Computed values

1. cubic ReSTe (No. 216): DFT (PBE) lattice constant a 10.18 Å, density 8.703 g/cm³, mean distance to the nearest neighbour 2.507 Å; vs experiment: a = 10.044 Å (296 K, diffraction)
2. orthorhombic In2AsSb (No. 21), ε_[100] = -0.5%, uniaxial: DFT (PBE) lattice constant a 3.168 Å, lattice constant b 8.066 Å, lattice constant c 8.083 Å, density 6.854 g/cm³, mean distance to the nearest neighbour 2.920 Å, shortest distance from In to its first shell of neighbours 2.875 Å
3. monoclinic Mn2Rh2SbBi3 (No. 6): DFT (PBE) lattice constant a 5.406 Å, lattice constant b 4.346 Å, lattice constant c 7.546 Å, density 9.971 g/cm³, mean distance to the nearest neighbour 2.728 Å, β of the conventional cell 90.00 °
4. Ba5Bi3 (P63/mcm), +1% uniaxial strain along [1-100]: DFT (PBEsol) lattice constant a 10.24 Å, lattice constant c 7.750 Å, density 6.234 g/cm³, mean distance to the nearest neighbour 3.543 Å, shortest distance from Bi to its first shell of neighbours 3.488 Å, longest distance from Bi to its first shell of neighbours 4.498 Å; vs experiment: unstrained Ba5Bi3 (Mn5Si3 type, P63/mcm): a = 10.13, c = 7.79 Å (X-ray diffraction), density = 6.31 g/cm³ (X-ray diffraction)
5. trigonal GaAl2Sb3 (No. 156), ε_[0001] = -1.2%, uniaxial: DFT (PBE) lattice constant a 4.416 Å, lattice constant c 10.64 Å, density 4.519 g/cm³, mean distance to the nearest neighbour 2.678 Å, shortest distance from Ga to its first shell of neighbours 2.673 Å, longest distance from Ga to its first shell of neighbours 2.694 Å
6. orthorhombic Zr3N2O3 (No. 36): DFT (PBEsol) lattice constant a 3.952 Å, lattice constant b 10.69 Å, lattice constant c 10.72 Å, density 5.128 g/cm³, mean distance to the nearest neighbour 2.071 Å, shortest distance from Zr to its first shell of neighbours 2.044 Å
7. trigonal CoZnTe2 (No. 156), (11-20) plane strained biaxially by -0.75%: DFT (PBE) lattice constant a 4.205 Å, lattice constant c 6.954 Å, density 5.877 g/cm³, mean distance to the nearest neighbour 2.566 Å, shortest distance from Zn to its first shell of neighbours 2.634 Å, longest distance from Zn to its first shell of neighbours 2.665 Å
8. chalcopyrite magnesium silicon nitride, (001) plane strained biaxially by -3.6%: r2SCAN meta-GGA lattice constant a 4.422 Å, lattice constant c 8.424 Å, density 3.242 g/cm³, mean distance to the nearest neighbour 1.820 Å, shortest distance from Si to its first shell of neighbours 1.744 Å, longest distance from Si to its first shell of neighbours 1.744 Å; vs experiment: unstrained MgSiN2 (Pna21): density = 3140 kg/m³ (ceramic, 300 K)
9. In2Cu (Fm-3m): DFT (PBEsol) lattice constant a 6.261 Å, density 7.934 g/cm³, mean distance to the nearest neighbour 2.711 Å, shortest distance from In to its first shell of neighbours 2.711 Å, longest distance from In to its first shell of neighbours 2.711 Å
10. cubic Sr2CrSnO6 (No. 225): r2SCAN meta-GGA lattice constant a 7.898 Å, density 5.958 g/cm³, mean distance to the nearest neighbour 2.103 Å
11. MnP-type VAs (Pnma), +3% biaxial strain in the (010) plane: DFT (PBE) lattice constant a 6.043 Å, lattice constant b 3.245 Å, lattice constant c 6.460 Å, density 6.600 g/cm³, mean distance to the nearest neighbour 2.467 Å, shortest distance from V to its first shell of neighbours 2.467 Å; vs experiment: VAs (Pnma): a = 5.85, b = 3.366, c = 6.289 Å (powder X-ray diffraction, on the paper's own axes); unstrained VAs (Pnma): density = 6.28 g/cm³
12. tetragonal Na3CuO3 (No. 136), (110) plane strained biaxially by -1.5%: DFT (PBEsol) lattice constant a 9.136 Å, lattice constant c 4.369 Å, density 3.289 g/cm³, mean distance to the nearest neighbour 2.008 Å, shortest distance from Cu to its first shell of neighbours 1.819 Å, longest distance from Cu to its first shell of neighbours 1.874 Å